Simulation summary

AgLa2NaTe4 [P2/m, #10] by B3LYP → theoretical band gap 2.45 eV
InZnRh2 [P4/mmm, #123], -2% isotropic strain within the (110) plane by SCAN → theoretical band gap 0.00 eV
Co4SnSi7 [P-43m] by HSE → theoretical band gap 0.00 eV
ordered Cd0.5Zn0.5O [P6_3/mmc, #194] by GGA-PBEsol → theoretical band gap 0.35 eV
Au6As2O6SeS [R3, #146], keeping the Ag6As2O6SeS lattice by r²SCAN → theoretical band gap 1.38 eV
NiPd2Ta [P4/mmm, #123] by HSE → theoretical band gap 0.00 eV
Mo3Ge4Si2 [C222, #21], keeping the Ta3Ge4Si2 lattice by HSE → theoretical band gap 0.32 eV
Al3VZr2 [R-3m, #166], +2.4% strain applied along the [0001] axis by GGA-PBEsol → theoretical band gap 0.00 eV
SnAlO3 [P-31m, #162] by HSE → theoretical band gap 3.48 eV
BaAgCu [P-6m2] by r²SCAN → theoretical band gap 0.00 eV
CdCa2O3 [Immm, #71] by r²SCAN → theoretical band gap 1.34 eV
ordered Mg0.25Cd0.5Zn0.25O [R3m, #160], shear strain of +1.8% between the [0001] and [11-20] directions by r²SCAN → theoretical band gap 0.55 eV
As4O7 [P-1, #2] by DD-r²SCANH → theoretical band gap 4.89 eV
Ga3SrSi [I4mm, #107], keeping the SrAl3Si lattice by HSE → theoretical band gap 0.00 eV
CaBaOTe [P6_3mc, #186] by HSE → theoretical band gap 3.09 eV
HfNbCAl [P6_3mc, #186] by LDA → theoretical band gap 0.00 eV
Ti4PdAg3 [P4/mmm] by GGA-PBEsol → theoretical band gap 0.00 eV
pyrochlore lutetium titanate, -1% strain applied along the [001] axis by DD-RSH-CAM → theoretical band gap 5.45 eV
Ru3WSi4 [R3, #146], keeping the WRu3Ge4 lattice by optB88-vdW → theoretical band gap 0.00 eV
AgNi4Sb [C2/m, #12] by SOGGA → theoretical band gap 0.00 eV
Zr2TiNbN4 [I4/mmm] by r²SCAN → theoretical band gap 0.00 eV
titanium dioxide-II [Pbcn, #60] by vdW-DF-C09 → theoretical band gap 2.65 eV [measured: TiO2 (Pbcn): band gap 3.18 eV (powder, nanostructure, valence-loss EELS and UV-VIS diffuse reflectance)]
Ti2ZrTe6 [P-31m, #162] by HISS → theoretical band gap 0.00 eV
Pd2LaCaAs2 [P-3m1, #164] by HSE12s+SOC → theoretical band gap 0.00 eV